First-principles data

Crystal, Symmetry, Case, measured, Theory, Remark, Highest zone-center phonon frequency [cm-1]
zirconium aluminum antimonide Zr₆AlSb, C2/m, -, -, SevenNet-l3i5 (machine-learned potential), without LO-TO splitting, 242
Ti2N2O, I4/mmm, -, -, DFT-PBEsol, without LO-TO splitting, 773
ordered Hf₀.₂₅Zr₀.₇₅Si₂, Amm2, -, -, PET-OMAD-S (machine-learned potential), without LO-TO splitting, 438
GdLaSi4, I-4m2, -, -, MACE-MPA-0 (machine-learned potential), without LO-TO splitting, 403
Pd₃Ca₂Ba₂MgO₈, P4/mmm, -, -, MACE-MPA-0 (machine-learned potential), without LO-TO splitting, 761
tin cadmium zinc oxide SnCd₂ZnO₄, P3m1, -, -, PET-OMat-S (machine-learned potential), without LO-TO splitting, 489
SiO₂, P2₁3, -, SiO2 (P42/mnm): highest zone-centre phonon = 966.2 cm⁻¹ (Raman), DFT-PBE, without LO-TO splitting, 1205
vanadium cobalt silicide VCoSi, F4̄3m, -, -, PET-OMat-S (machine-learned potential), without LO-TO splitting, 356
ordered Ga₀.₅Al₀.₅N, R3̄m, under 6 GPa, -, DFT-PBEsol, without LO-TO splitting, 705
ordered GaP₀.₂₅As₀.₅Sb₀.₂₅, Pmm2, -, -, PET-OMAD-S (machine-learned potential), without LO-TO splitting, 345
GaAlSb2, P2/m, -, -, PET-OMat-S (machine-learned potential), without LO-TO splitting, 365
AuCr2GaO4, C2/m, -, -, MACE-MPA-0 (machine-learned potential), not the ground state; without LO-TO splitting, 519